Simulation summary

clean Si(001)-2×1, reaction SiH2Cl2(g) → SiHCl2* + H* (dissociative adsorption) at facing atoms of two dimer rows (bare Si and bare Si), 2.36 nm² cell | transition-state theory on rev-vdW-DF2//r2SCAN+rVV10 (remark: r2SCAN+rVV10 missed its lab check on barriers; a state with two lone dangling bonds may have a lower, spin-polarized form) | log₁₀ of the first-order rate constant for reaction from the adsorbed state, in s⁻¹, at 800 °C: 11.7 | log₁₀ of the first-order rate constant for reaction from the adsorbed state, in s⁻¹, at 1000 °C: 11.7
the reaction Ti(CH3)2Cp2* → Ti(cyclo[CCHCHCHCH])(CH3)2(Cp)* + H* on Si-terminated TiSi(210) (axes b < c < a) | harmonic transition-state theory on rev-vdW-DF2 (remark: this method missed its lab check on barriers) | 200 °C forward rate constant, log10(k/s⁻¹): 1.5 | 300 °C forward rate constant, log10(k/s⁻¹): 3.5 | 400 °C forward rate constant, log10(k/s⁻¹): 4.9 | 300 °C reverse rate constant per site at unit coverages, log10(k/s⁻¹): -1.6 | log10 of the reactive sticking coefficient at 300 °C: -5.2
[Zn(C2H4N4)(H2O)5]2+ (solvent: water), octahedral, singlet, ligand bound by 1 ring N, protonated at ring N; ligand, in any protonation state: 3-amino-1,2,4-triazole | ωB97M-V/SMD//B3LYP-D4 with 12 explicit outer waters | net IAO charge on the outer-sphere waters: 0.61 e
zinc-blende GaAs [F-43m], Re substituting for Ga (ReGa), electrically neutral | r²SCAN | on-site IFC of Re (isotropic): 20.8 eV/Å²
wurtzite GaN [P63mc], migration of the Pd interstitial, path: the lowest for long-range travel within one plane, charge 0 | GGA-PBEsol (remark: not checked against measurements) | lowest principal value of the elastic dipole difference, saddle point minus orientation-averaged ground state (positive = expansive): -3.7 eV | second-largest eigenvalue of the migration dipole tensor P_sad − ⟨Pgs⟩, ground state averaged over its orientations, positive sign for dilation: -1.4 eV | maximum eigenvalue of the elastic dipole difference P_saddle − ⟨Pgs⟩, with ⟨ ⟩ the average over orientations (positive = expansive): 3.7 eV
interstitial C at the hcp Ru (12 -10 -2 3)/(-4 -6 10 13) asymmetric 53° boundary, MLIP stability rank 90/123 (rank 1 most stable), solute coverage 0.77 atoms/nm² | LAK + Landauer transport (remark: the same calculation in r2SCAN missed its lab check on pure metals' clean boundaries) | solute contribution to the specific grain boundary resistance: 0.022 fΩ m² | specific resistance: 0.818 fΩ m² | mean reflection probability, electrons incident from (12 -10 -2 3) grain: 52.9 % | mean reflection probability, electrons incident from (-4 -6 10 13) grain: 60.0 % | Landauer conductance per unit area: 0.6910 ×10¹⁵ S/m²
SrAu2 [Imma], lattice parameters a < b < c | r²SCAN | unit-cell edge length a: 4.761 angstrom | b: 7.550 angstrom | unit-cell edge length c: 8.249 angstrom [measured: a = 4.7, b = 7.489, c = 8.234 Å (diffraction, on the paper's own axes)]
isolated Ar⁰–Hf⁰ atom pair, lowest state found, E_int/Vnn, with Vnn the nuclear repulsion energy | scalar-relativistic r2SCAN (remark: not checked against measurements; lacks spin-orbit coupling, which matters here) | screening function at an interatomic distance of 2.8 Å: 4.08e-05 | screening function at an interatomic distance of 3 Å: 2.75e-05 | screening function at an interatomic distance of 3.25 Å: 1.81e-05 | screening function at an interatomic distance of 3.5 Å: 1.15e-05
O adatom on Mo(110) precovered with 2.7 CH2CHCH2 per nm², cell cross-section 1.12 nm^2 | r2SCAN+rVV10//rev-vdW-DF2 (remark: the same calculation in rev-vdW-DF2 missed its lab check on clean surfaces) | reaction energy of formation from gaseous H2O and gaseous H2: -1.94 eV | ΔE_ads relative to the clean surface (positive = weaker adsorption): -0.03 eV
O interstitial in a TiN(001)/amorphous Ta2O5/TiN(001) stack, separation of 1.9 Å from the electrode's top atomic plane facing interface 2, areal concentration 8.6×10¹³ cm⁻² | HSE (remark: one site in one model; not checked against measurements) | formation energy at the metal gate Fermi level, chemical potential from O2 molecules: -2.77 eV
isolated Zr⁰–Cd⁰ atom pair, lowest state found, E(AB) − E(A) − E(B) | scalar-relativistic LDA (remark: not checked against measurements) | pair interaction energy at an interatomic distance of 0.7 Å: 947.2 eV | pair interaction energy at an interatomic distance of 0.8 Å: 561.4 eV | pair interaction energy at an interatomic distance of 0.9 Å: 338.8 eV | pair interaction energy at an interatomic distance of 1 Å: 211.5 eV | pair interaction energy at an interatomic distance of 1.1 Å: 136.0 eV | pair interaction energy at an interatomic distance of 1.2 Å: 89.35 eV
WNiP [P-62m], r2SCAN structure | HSE | average Fermi velocity: 3.25 ×10⁵ m/s
amorphous SiO2 on amorphous InGaZnO4 (model 2), mean line of the regular Ga atoms inside the amorphous InGaZnO4 in a stack | HSE06 ΔSCF (remark: one small model of the interface) | Ga 2p core-level shift vs. GaCl3 gas (solid BE from the a-InGaZnO4 VBM, gas BE from the vacuum level): -11.16 eV
phosphorus-doped 4H-SiC (P6_3mc) containing 1.0×10²¹ cm⁻³ of substitutional P_C (2.08% of that sublattice), periodically repeated neutral dopants, h site coordinated by 4 Si, r2SCAN lattice constants of the pristine host, site symmetry 3m, no SOC | TASK on r2SCAN geometries (remark: not checked against measurements; another form is close in energy, and other methods may prefer it) | shift of the valence band maximum on doping, referenced to the host atomic cores: -0.007 eV | retained spectral weight at the valence band maximum (VBM): 99 % | P character at the top of the valence band: 2.7 % | dopant-induced CB edge shift (host-core reference): -0.121 eV | band-unfolding weight of the CBM state: 99 % | P contribution to the conduction band minimum: 2.5 %
(0001)-oriented α-Al2O3 with a hydroxylated surface (15.3 bridging OH sites/nm²), band of the O-H stretch of hydrogen-bonded OH bonded to two Al (the lower in wavenumber of 2 such; one mode per cell) at the reacting site after the step O-H* + SiMe3(NMe2) → O-SiMe3* + HNMe2, supercell cross-section 1.4 nm² | GGA-PBEsol (remark: not checked against measurements; the product may have lower forms) | absolute IR intensity A per cell (E-field perpendicular to the surface): 0.1 km/mol
a-In-Ga-O (cation ratio In:Ga = 1:2), O atom (bonded to 2 In and 1 Ga; 3.91 Å from the defect) at interstitial H (charge -1; as a hydroxyl; nearest metals Ga at 2.5 Å, In at 2.6 Å, Ga at 2.7 Å, In at 2.7 Å and In at 3.5 Å) | HSE06 on r2SCAN geometries (remark: such values missed their lab check; a learned potential made the glass; metals trap two of the electrons, and in HSE06 such forms are almost never as stable as charge +1; includes a lasting rearrangement of the glass) | NQCC C_Q for ¹⁷O: 7.11 MHz